First-principles data

1. hexagonal Sc₂GaAlO₆ (P-6m2, no. 187), -1% biaxial strain in the (0001) plane: LDA computed smallest direct gap 3.529 eV
2. tetragonal magnesium oxide (P4₂/mnm, no. 136): PBE0@PBE computed band gap 5.80 eV [expt.: MgO (Fm-3m): band gap = 7.77 eV (reflectance)]
3. LiFeSnO4 (I-4m2): rigid-ion Morse (force field) volume 10.6 Å³ per atom
4. monoclinic Ge₃Si₃N₈ (Pm, no. 6), +2.4% biaxial strain in the (100) plane, other dimensions held: PBE hole mass (harmonic mean over directions) 1.202 m_e, mean in-plane stress, positive in tension 10.45 GPa
5. orthorhombic SnTiO₂Te (Pmm2, no. 25): HSE06 computed band gap 0.00 eV
6. Sb2Te3 (Pnma): MACE-MPA-0+D3(BJ) (machine-learned potential) shear modulus (Hill average) 9.32 GPa, Young's modulus (Hill average) 24.78 GPa, Poisson's ratio (Hill average) 0.329 [expt.: Sb2Te3 (R-3m): shear modulus = 18 GPa (polycrystal, 300 K, resonant ultrasound), Young's modulus = 45 GPa (polycrystal, 300 K, resonant ultrasound)]
7. monoclinic Al₃B₅N₈ (C2, no. 5): rev-vdW-DF2 lattice constant a 11.20 Å, lattice constant b 4.662 Å, lattice constant c 5.473 Å, density 2.927 g/cm³, mean distance to the nearest neighbour 1.538 Å, β of the conventional cell 101.2 °
8. cubic ScCd₂ (Fd-3m, no. 227): LDA volume 20.6 Å³ per atom
9. monoclinic Cd₂Ti₂P₃Cl₃ (C2/m, no. 12): SevenNet-0+D3(BJ) (machine-learned potential) energy of formation -0.76 eV per atom
10. WTeO6 (P4/mmm): r2SCAN+rVV10 (remark: doubtful: it includes the strain energy of another functional's geometry) energy of formation -1.59 eV per atom
11. MnPTe₃, 2D sheet: PBEsol work function 4.35 eV
12. orthorhombic Zr₂NbRu₃Si₃ (Amm2, no. 38), -2% uniaxial strain along [010]: PBE density of states within about 0.2 eV of the Fermi level 0.591 states/eV per atom
13. ilmenite silver antimonate: r2SCAN+rVV10 mean electron mass 0.24 electron masses
14. cubic Cr₃GaP (Pm-3m, no. 221): PBEsol energy of formation 0.46 eV per atom
15. cubic Nb₃Ir (Pm-3n, no. 223), -2.4% biaxial strain in the (001) plane: PET-OMAD-S (machine-learned potential) energy relative to the unstrained cell 25.16 meV/atom, mean in-plane stress, positive in tension -10.56 GPa
16. cristobalite-like boron phosphate: BLYP elastic constant C33 160.1 GPa, elastic constant C44 63.97 GPa, Poisson's ratio (Hill average) 0.115, longitudinal speed of sound in a polycrystal 7.374 km/s, transverse speed of sound in a polycrystal 4.865 km/s, elastic Debye temperature 705.9 K